Formula, System, Functional, Theoretical VBM–CBM gap [eV], expt.
InSb, "slab cut parallel to the (110) plane, ~11 Å thick, outermost Sb replaced by As", r2SCAN, 0.8, -
WC-type MoN, "(112̄0) slab, d_slab = 7.2 Å", PW91, 0.0, "bulk MoN (P63mc): band gap 0 eV (a metal, no gap)"